- ZrTe2 in P-3m1, under -0.75% of biaxial strain in the (0001) plane: PBE+D3(BJ) electronic DOS in a window of about ±0.4 eV centered on the Fermi energy 0.363 states/eV per atom
- α-GeSe in Pnma, orthorhombic, two-dimensional (2D) nanosheet, layer count 2: rev-vdW-DF2 electron affinity χ 3.72 eV; vs measured: GeSe (Pnma): electron affinity = 4.27 eV (ionisation energy less the band gap)
- monoclinic Ti2GeSi3 in P2/c, monoclinic, (001) slab, thickness t = 8.6 Å: PET-OMat-S (machine-learned potential) surface energy σ 1.58 J/m²
- tetragonal In2AgSn in P4/mmm, tetragonal: PBE electronic DOS in a window of about ±0.2 eV centered on the Fermi energy 0.441 states/eV per atom
- β-PtI2 in P2_1/c, monoclinic, (010) slab, thickness t = 17.0 Å: PBEsol calculated minimum direct energy gap 0.564 eV
- monoclinic BiSbS3 in C2/m, monoclinic, two-dimensional (2D) nanosheet, 1 ML: GLLB-SC calculated band gap 2.40 eV
- NiSi2 in Fm-3m, (111) surface, 12.4 Å film: vdW-DF-cx WF 4.53 eV; vs measured: NiSi2 (Fm-3m): work function = 5.03 eV
- orthorhombic Pd4Ni2Si3 in Amm2, orthorhombic: r2SCAN electronic DOS in a window of about ±0.2 eV centered on the Fermi energy 0.222 states/eV per atom
- tetragonal La2CuAl7 in P4mm, tetragonal, Ag at the Cu position (Ag_{Cu}), 1 of 4 replaced: r²SCAN+rVV10 (remark: doubtful: it includes the strain energy of another functional's geometry) substitutional energy 0.22 eV
- hexagonal TiAl3C3 in P6_3/mmc, hexagonal, As at the C position (As_{C}) (3-fold site), 1 of 18 replaced: PBE electronic DOS in a window of about ±0.4 eV centered on the Fermi energy 0.242 states/eV per atom
- L11 NiCu, (11-20) slab, thickness t = 4.9 Å: PBEsol WF 4.64 eV
- NbAs in I41md, (100) surface, 6.9 Å film: PBEsol average distance from each atom to its closest neighbor 2.540 Å, separation of the film's two opposite outermost atomic planes 5.532 Å, minimum atomic pair distance r_min 2.465 Å
- ThCu2Ge2, (100) film, about 8 Å thick (on the ordered crystal's own axes), with Au for the outermost Cu: rev-vdW-DF2 WF 4.68 eV
- monoclinic HfZrS4 in C2/m, monoclinic, two-dimensional (2D) nanosheet, layer count 2: PBE0@PBE ionization energy 7.24 eV
- HfZr3O8 in Pmm2, Y substituting for Zr (site 2 of 2), 1 in 12: PBE unit-cell parameter a 3.644 Å, unit-cell edge length b 7.269 Å, length of lattice vector c 5.265 Å, mean dopant–neighbour distance over the 4 closest atoms 2.248 Å, ΔV/V (per-atom volumes) 0.968 %
- TiVSi4 in F222: revPBE calculated band gap 0.00 eV